Crystal  Symmetry  expt.  Theory  ΔE_f [eV/atom]
rock-salt CaO  Fm-3m  formation enthalpy -635 kJ/mol (298 K, Kubaschewski thermochemical tables)  MACE-MPA-0 (a learned potential that was trained on PBE), at its own relaxed structure and not DFT's  -2.9
rock-salt OU  -  -  GGA-PBEsol  -2.3
La2Ti2O7  P21  -  PBE0  -3.5
long-period superstructure epsilon-Cu3Sn  -  Cu3Sn (phase not stated): formation enthalpy -8 kcal/mol  GGA-PBEsol  0.0
orthorhombic SSn  Pnma  formation enthalpy -100 kJ/mol, or -0.5182 eV/atom (298 K)  DFT-LDA  -0.5
double perovskite BiCl6Cs2Na  -  -  HSE  -1.7
luberoite (Pt5Se4)  -  formation enthalpy -241.67 kJ/mol  HSE06+D3  -0.4
B1 CZr  -  formation enthalpy -207.1 kJ/mol (298 K)  MACE-MPA-0 (a learned potential that was trained on PBE), at its own relaxed structure and not DFT's  -0.8
zircon-type ErO4P  -  formation enthalpy -1985 kJ/mol (powder, 298 K, oxide-melt drop solution calorimetry)  BLYP  -3.1
A15 GeV3  -  formation enthalpy -141.2 kJ/mol, or -0.3659 eV/atom (cubic, 298 K)  r2SCAN+D4  -0.4
Bi2O5Sr2  Pnma  -  PBE+D3  -2.0
Ba3O13V4  C2/c  -  DFT-LDA  -3.0
LaPt  Cmcm  formation enthalpy -199 kJ/mol (298 K, high temperature calorimetry)  RPBE  -1.2
CuSO4  Pnma  formation enthalpy -184.36 kcal/mol (chalcocyanite)  PET-OMATPES (a learned potential that was trained on r2SCAN), at its own relaxed structure and not DFT's  -1.2
Cs2AgVS4  Fddd  -  GGA-PBEsol  -1.0
Fe3Al  Fm-3m  formation enthalpy -78 kJ/mol, or -0.202 eV/atom (assessed experimental data)  AM05  -0.2
Al2FeO4 spinel  -  formation enthalpy -470 kcal/mol (298 K)  r2SCANh  -2.8
double perovskite Ca3O6W  -  formation enthalpy -2930.5 kJ/mol (298 K)  revTPSS  -2.8
chalcopyrite GaLiTe2  -  -  r²SCAN  -0.7
NaCl-type CTh  -  formation enthalpy -29.6 kcal/mol (298.15 K, combustion calorimetry)  HSE06+D3  -0.4
nantokite (ClCu)  -  formation enthalpy -137.2 kJ/mol (nantokite, 298 K)  GGA-PBE  -0.4
layered LiVO2  R-3m  -  rev-vdW-DF2  -2.4
Nb3Au  Pm-3n  -  B3LYP  -0.1
YbP  Fm-3m  -  LAK  -1.4
ClNa  -  formation enthalpy -411 kJ/mol, or -2.13 eV/atom (298 K, bomb calorimetry)  vdW-DF2  -2.1
Co3V  P63/mmc  -  PBE+D3  -0.2
B4Be4Na2O11  P1  -  HSEsol  -2.7
FeB-type BTi  -  formation enthalpy -160.2 kJ/mol (orthorhombic, 298 K)  BLYP  -0.7
Br3Ga  P21/c  Br3Ga (phase not stated): formation enthalpy -386.6 kJ/mol (298 K)  optB86b-vdW  -0.8
α-Al3Y  -  formation enthalpy -185.6 kJ/mol (Calvet calorimetry)  PET-MAD (a learned potential that was trained on r2SCAN), at its own relaxed structure and not DFT's  -0.5
CsCl-type AuSc  -  formation enthalpy -152 kJ/mol  GGA-PBE  -0.8
TeCl4  C2/c  formation enthalpy -320.8 kJ/mol (298.15 K, e.m.f.)  MACE-MPA-0 (a learned potential that was trained on PBE), at its own relaxed structure and not DFT's  -0.6